First-principles data

BiSbTe<sub>3</sub>, sheet, +3.2% in-plane biaxial strain by DFT-PBEsol -> valence band maximum below the vacuum level 5.34 eV
BiInNi<sub>2</sub> (space group Pmn2<sub>1</sub>, no. 31), uniaxial strain ∥ [010]: +3.6% by DFT-PBE -> V/N 18.2 Å3/atom
thorium titanate (ThTi<sub>2</sub>O<sub>6</sub>) (space group C2/c, no. 15), uniaxial strain ∥ [010]: -0.5% by DFT-r2SCAN (remark: without LO-TO splitting) -> maximum zone-center phonon frequency (no LO-TO splitting) 734 1/cm; vs measured: unstrained ThTi2O6 (brannerite (monoclinic), C2/m): highest zone-centre phonon = 765 cm⁻¹ (ceramic, Raman spectroscopy)
K2ReBr6 (space group Fm-3m), on the lattice of K2ReCl6 by HSE06@PBE -> highest spin magnetic moment among all atomic sites 2.172 μ_B
ordered In<sub>0.25</sub>Ga<sub>0.75</sub>Sb (space group Pm, no. 6) by PET-MAD-S 1.6 (machine-learned potential) -> V/N 30.4 Å3/atom
SnHfSSe<sub>3</sub> (space group P3m1, no. 156), under 4.5 GPa by PET-OMat-S+D3(BJ) (machine-learned potential) -> lowest zone-center optical phonon frequency (negative if imaginary) 40.17 1/cm
NbMoAl10 (space group R-3) by DFT-PBEsol -> formation enthalpy -0.25 eV per atom
CaGaAl2As (space group P3m1), -1% uniaxial strain along [0001] by DFT-PBE -> average strain perpendicular to the loading direction 0.222 %
Al<sub>2</sub>Zn (space group P-3m1, no. 164) by DFT-PBEsol -> volumetric mass density 4.239 g/cm³, mean NN distance 2.744 Å, lattice parameter a 2.834 Å, cell length c 13.45 Å, average Zn-site bond length (12 nearest neighbors) 2.768 Å
ordered Ge<sub>0.5</sub>Si<sub>0.5</sub>O<sub>2</sub> (space group Cmmm, no. 65), uniaxial strain ∥ [010]: +2% by rigid-ion Morse (force field) -> strain-induced change in total energy 4.960 meV per atom, stress along the uniaxial loading direction (positive for tension) 8.738 GPa
ZnCuMgO<sub>3</sub> (space group P3m1, no. 156), fixed MgCdZnO<sub>3</sub> cell by MACE-MPA-0 (machine-learned potential) -> elastic tensor component C<sub>44</sub> 31.09 GPa
Sb<sub>2</sub>STe<sub>2</sub> (space group R3m, no. 160), biaxially strained by +1.5% in the (0001) plane by SevenNet-0+D3(BJ) (machine-learned potential) -> strain-induced change in total energy 1.605 meV per atom, mean in-plane stress σ<sub>∥</sub> (positive = tensile) 0.584 GPa
antifluorite Na2S (space group Fm-3m), -0.5% biaxial strain in the (001) plane by PBE0@PBE -> calculated direct band gap 4.107 eV
Ti<sub>6</sub>HfC<sub>2</sub>N<sub>5</sub> (space group R3m, no. 160), biaxially strained by -1.2% in the (0001) plane by DFT-PBEsol -> calculated electronic band gap 0.00 eV
MoTaCN (space group R3m, no. 160) by DFT-PBE -> V/N 10.9 Å3/atom
SnZrSSe<sub>3</sub>, sheet, uniaxial strain of +3.6% parallel to the shortest primitive vector by DFT-PBEsol -> calculated electronic band gap 0.00 eV
FeMn<sub>2</sub>Sb (space group F-43m, no. 216) by DFT-PBEsol (remark: doubtful) -> Debye temperature derived from elastic moduli 438.9 K
Mg2SnGeO6 (space group R3) by WC -> m<sub>e</sub>* 0.31 m_e
VNbTi<sub>2</sub>O<sub>8</sub> (space group Pmmm, no. 47), biaxially strained by -0.5% in the (001) plane by DFT-PBE -> distance from Nb to its farthest first-shell neighbor 2.002 Å, relative change in the (001) interplanar spacing 0.206 %
Y<sub>2</sub>GaN<sub>3</sub> (space group P3m1, no. 156) by MACE-MPA-0 (machine-learned potential) -> V/N 16.3 Å3/atom
ordered Ga<sub>0.375</sub>Al<sub>0.625</sub>As (space group P3m1, no. 156) by DFT-r2SCAN -> V/N 22.8 Å3/atom
Ni<sub>4</sub>Co<sub>4</sub>Si<sub>3</sub>Ge (space group Pm, no. 6), uniaxial strain ∥ [010]: +2% by DFT-PBE -> lattice parameter a 4.982 Å, lattice parameter b 3.806 Å, cell length c 7.047 Å, volumetric mass density 7.798 g/cm³, mean NN distance 2.326 Å, shortest Si–neighbor distance in the first coordination shell 2.255 Å
NiFe (space group R-3m, no. 166) by DFT (LDA) -> electronic density of states near the Fermi level (within about 0.2 eV) 1.168 states/eV per atom, average Fermi velocity 3.078 10⁵ m/s, degree of spin polarisation around E<sub>F</sub> -22.20 %, highest spin magnetic moment among all atomic sites 2.189 μ_B; vs measured: NiFe (alloy, Fm-3m): ordered moment = 2.6 μB (for Fe, neutron diffuse scattering)
GeP, sheet, +1.2% biaxial strain in its plane by PW91 (remark: doubtful) -> hole effective mass (harmonic mean over directions) 1.421 m_e
PbSnPSb (space group R3m) by PBE+D3(BJ) -> m<sub>e</sub>* 0.36 m_e
CdBe<sub>5</sub>O<sub>6</sub> (space group Cm, no. 8) by DFT-r2SCAN (remark: doubtful: it includes the strain energy of another functional's geometry) -> formation enthalpy -2.53 eV per atom
ordered Sn<sub>0.25</sub>Si<sub>0.75</sub>C (space group P-43m, no. 215) by DFT-r2SCAN -> hole effective mass (harmonic mean over directions) 0.584 m_e, arithmetic mean of the Voigt and Reuss shear moduli 159.7 GPa, modulus of elasticity (Hill average) 378.8 GPa, elastic tensor component C<sub>11</sub> 349.9 GPa, elastic tensor component C<sub>12</sub> 126.4 GPa
MnYF<sub>6</sub> (space group P4<sub>2</sub>/mcm, no. 132) by DFT-r2SCAN -> net spin moment 0.50 Bohr magnetons per atom
CuGaAsCl (space group I212121) by MACE-MPA-0 (machine-learned potential) (remark: doubtful: it relaxed to a cell whose proportions differ from the given one's by over 8%) -> formation enthalpy -0.30 eV per atom
ordered PdTe<sub>0.5</sub>Se<sub>1.5</sub> (space group Pc, no. 7), biaxially strained by -1.5% in the (001) plane by r2SCAN+rVV10 -> electronic density of states near the Fermi level (within about 0.4 eV) 0.546 states/eV per atom
In2GaAlO6 (space group R3) by SevenNet-0 (machine-learned potential) -> arithmetic mean of the Voigt and Reuss shear moduli 67.87 GPa, modulus of elasticity (Hill average) 177.8 GPa, elastic tensor component C<sub>11</sub> 296.9 GPa, elastic tensor component C<sub>12</sub> 140.1 GPa, elastic tensor component C<sub>13</sub> 89.24 GPa, elastic tensor component C<sub>33</sub> 211.4 GPa
TaTiBa<sub>2</sub>O<sub>6</sub> (space group P4/mmm, no. 123), biaxially strained by -3% in the (110) plane by DFT-r2SCAN -> calculated electronic band gap 0.00 eV